Computed values

With PET-MAD-S 1.6 (machine-learned potential), we obtain for In3Ga2Al3P8 (Cm, no. 8) ((001) in-plane biaxial strain of +1.5%) a volume of 22.8 Å³/atom.

Calculations on tetragonal strontium carbide with PBEsol yield a volume of 18.4 Å³/atom. In experiments on it, the volume is 19.09 Å³/atom (diffraction).

With r²SCAN, we obtain for beta-germanium telluride a volume of 26.6 Å³/atom. When GeTe (Fm-3m) is measured, the volume is 27.27 Å³/atom (diffraction).

With PBE+D3, we obtain for Zn5C2Te (P-62m, no. 189) ((0001) in-plane biaxial strain of -2%) a volume of 15.9 Å³/atom.

Calculations on Ba2MnSnO6 (P-3m1, no. 164) with PBE yield a volume of 15.9 Å³/atom.

Calculations on ordered Ca0.5Sr0.5O2 (I422, no. 97) (uniaxial [001] strain of +3%) with CHGNet 0.3.0 (machine-learned potential) yield a volume of 12.8 Å³/atom.

With MACE-MPA-0 (machine-learned potential), we obtain for PbSnSTe (R3m) (-1% biaxial strain in the (0001) plane) a volume of 30.4 Å³/atom.

Calculations on Ba2RuSnO6 (P4/mmm, no. 123) with PBE yield a volume of 14.0 Å³/atom.

With LDA, we obtain for ordered Mg0.5Zn0.5O (P-6m2, no. 187) ((10-10) in-plane biaxial strain of -0.5%) a volume of 10.7 Å³/atom.

With r²SCAN, we obtain for CaPd2P2 (I4/mmm) a volume of 16.7 Å³/atom.

With PBEsol, we obtain for Sn4Ge2Se3Te3 (P2/m, no. 10) (under an applied pressure of 8 GPa) a volume of 24.0 Å³/atom.

Calculations on Ba3TiO5 (I4/mcm, no. 140) with rigid-ion Morse (force field) yield a volume of 18.0 Å³/atom.

With SevenNet-l3i5 (machine-learned potential), we obtain for EuPd2PAs (P4mm, no. 99) a volume of 18.7 Å³/atom.

Calculations on GaAlNAs (Pmm2, no. 25) ((001) in-plane biaxial strain of +1.5%) with PET-OMat-S (machine-learned potential) yield a volume of 16.8 Å³/atom.

With PET-OMat-S (machine-learned potential), we obtain for Fe3Co8Pd (P2/m) (+1% biaxial strain in the (010) plane) a volume of 11.5 Å³/atom.

With MACE-MPA-0 (machine-learned potential), we obtain for TiO (titanium monoxide) (P-62m, no. 189) a volume of 10.3 Å³/atom. Experimentally, TiO (Fm-3m) has a volume of 9.11 Å³/atom (diffraction).

Calculations on Pb2RuSnO6 (P4/mmm) with MACE-MPA-0 (machine-learned potential) yield a volume of 13.4 Å³/atom.

With PBE, we obtain for BaPbPI (Pmm2, no. 25) (under an applied pressure of 1.5 GPa) a volume of 45.0 Å³/atom.

With PBEsol, we obtain for CaPbTi2O6 (P4/mmm, no. 123) (under an applied pressure of 8 GPa) a volume of 11.3 Å³/atom.

Calculations on Ta2WTiSi4 (Pmm2, no. 25) with r²SCAN yield a volume of 15.3 Å³/atom.

With GFN1-xTB (tight binding), we obtain for Ga4Al2NAs5 (P3m1) a volume of 21.3 Å³/atom.

With PET-OMAD-S (machine-learned potential), we obtain for α-tungsten diphosphide (uniaxial [001] strain of +1%) a volume of 14.5 Å³/atom. In experiments on unstrained WP2 (C2/m), the volume is 14.60 Å³/atom (diffraction).

With PET-MAD-S 1.6 (machine-learned potential), we obtain for GaAlBN3 (P3m1, no. 156) a volume of 9.2 Å³/atom.

With GFN1-xTB (tight binding), we obtain for Ga4Al3As7 (R3m, no. 160) a volume of 23.0 Å³/atom.